Computed values

r2SCAN+rVV10 predicts that Mg2Zn2S3Te [Amm2, no. 38] (P = 4 GPa) has a computed bandgap energy of 1.6 eV. r2SCAN+SOC gives Zr3In3Al2 [P-62m] an average DOS within approximately ±0.2 eV of the Fermi level of 0.559 states/eV per atom. LDA+U gives CdHg3STe3 [Amm2, no. 38] a cell volume per atom of 31 Å3/atom. As measured, OsP2 (Pnnm) has a volume of 14.64 Å³/atom (diffraction). DFT-PBEsol gives marcasite-type osmium diphosphide [Pnnm, no. 58] a cell volume per atom of 15 Å3/atom. DFT (LDA) predicts that ScCo [Pm-3m] has a largest local spin magnetic moment μ_spin of 0.000 Bohr magnetons. DFT (r2SCAN) predicts that TiWZn4 [P4/mmm, no. 123] (remark: doubtful) has an electrical resistivity at 300 K of 14 μΩ cm. LC-ωPBE gives PbSe2 (lead diselenide) [Pnnm, no. 58] a computed bandgap energy of 5.1 eV. rMS-RPBEl predicts that ordered Si0.5Sn0.5 [P-6m2, no. 187] (P = 1 GPa) has a cell volume per atom of 27 Å3/atom. r2SCAN+SOC predicts that BaPdZn3 [I4mm, no. 107] has an average DOS within approximately ±0.2 eV of the Fermi level of 0.513 states/eV per atom. hybrid DFT (HSE06) gives Mg5ZnS2Se2Te2 [P1, no. 1] (remark: without LO-TO splitting) a highest optical phonon frequency at Γ of 335 cm⁻¹. r2SCAN+rVV10 predicts that NaCd2InBr6 [R3, no. 146] has a hole effective mass (harmonic mean over directions) of 2.015 m_e. DFT-PBEsol predicts that Y2Ir6B [Fm-3m, no. 225] has a B_0 of 246 GPa. DFT-PBEsol predicts that KNO3 [R3m] (+0.5% biaxial strain in the (10-10) plane) has a lowest optical phonon frequency at Γ (imaginary shown as negative) of 91.24 cm⁻¹. DFT (r2SCAN) gives MgSn5 [P-62m, no. 189] (uniaxial strain ∥ [0001]: +2.25%) an average DOS within approximately ±0.2 eV of the Fermi level of 0.482 states/eV per atom and a σ (uniaxial, tension positive) of 1.420 GPa. In the lab, MgMoN2 (P63/mmc) shows a = 2.911, c = 10.55 Å (298 K, diffraction). DFT (r2SCAN) gives rocksaline MgMoN2 a lattice parameter a of 2.909 Å, a c of 10.53 Å, a mass density of 6.382 g cm⁻³ and a mean NN distance of 2.126 Å. WC predicts that SrPbSe2 [P4/mmm, no. 123] has an E_f of -1.4 eV per atom.